First-principles data

GaSBr (Pmmn), -3.6% uniaxial strain along [010] by PBE+D3(BJ) (remark: without LO-TO splitting) => highest optical phonon frequency at Γ 381 cm-1
berndtite (S$_2$Sn) (P-3m1), +1.6% biaxial (0001) strain at constant perpendicular cell length by PBE+D3(BJ) (remark: without LO-TO splitting) => highest optical phonon frequency at Γ 322 cm-1 [experiment: unstrained S2Sn (P-3m1): highest zone-centre phonon = 339 cm⁻¹ (single crystal, room-temperature far-infrared reflectivity)]
CdN$_2$Zr (R-3m), using the SrZrN$_2$ cell parameters by MACE-MPA-0 (machine-learned potential) (remark: without LO-TO splitting) => highest optical phonon frequency at Γ 491 cm-1
Hf$_2$LaO$_7$Y (Imma) by SevenNet-l3i5 (machine-learned potential) (remark: without LO-TO splitting) => highest optical phonon frequency at Γ 755 cm-1
Cd$_3$Se$_2$Te (Cmc2$_1$), [100] axis strained uniaxially by -2.4% by DFT (r2SCAN) (remark: without LO-TO splitting) => highest optical phonon frequency at Γ 186 cm-1
AsH$_3$Mg$_3$ (Pm-3m) by PET-OMat-S (machine-learned potential) (remark: without LO-TO splitting) => highest optical phonon frequency at Γ 627 cm-1
B$_4$CoFe$_3$ (Pm) by MACE-MPA-0 (machine-learned potential) (remark: without LO-TO splitting) => highest optical phonon frequency at Γ 715 cm-1
Hg$_3$S$_8$Zn$_5$ (P3m1) by Stillinger-Weber (force field) (remark: without LO-TO splitting) => highest optical phonon frequency at Γ 455 cm-1
beta-GaN, +3% biaxial (001) strain at constant perpendicular cell length by DFT (r2SCAN) (remark: without LO-TO splitting) => highest optical phonon frequency at Γ 500 cm-1 [experiment: unstrained GaN (F-43m): highest zone-centre phonon = 552 cm⁻¹]
CuFeNi$_4$S$_8$ (F-43m) by MACE-MPA-0 (machine-learned potential) (remark: without LO-TO splitting) => highest optical phonon frequency at Γ 375 cm-1
Al$_4$AsGa$_4$N$_7$ (Cm) by PET-OMat-S (machine-learned potential) (remark: without LO-TO splitting) => highest optical phonon frequency at Γ 774 cm-1
Ir$_5$Mo$_7$Pt$_3$W (Pm) by MACE-MPA-0 (machine-learned potential) (remark: without LO-TO splitting) => highest optical phonon frequency at Γ 218 cm-1
SnGeS2Se2 (P2/m) by PBE+D3(BJ) (remark: without LO-TO splitting) => highest optical phonon frequency at Γ 324 cm-1
CsCl-type AlSc, -2.4% isotropic strain within the (001) plane by DFT (r2SCAN) (remark: doubtful: differences from other cells or methods may come from unequal k-meshes, smearings or other settings; without LO-TO splitting) => highest optical phonon frequency at Γ 299 cm-1
AlFeLa$_2$O$_6$ (P4/mmm) by MACE-MPA-0 (machine-learned potential) (remark: without LO-TO splitting) => highest optical phonon frequency at Γ 592 cm-1
BaBrI$_2$K (P4/mmm) by DFT (PBEsol) (remark: without LO-TO splitting) => highest optical phonon frequency at Γ 161 cm-1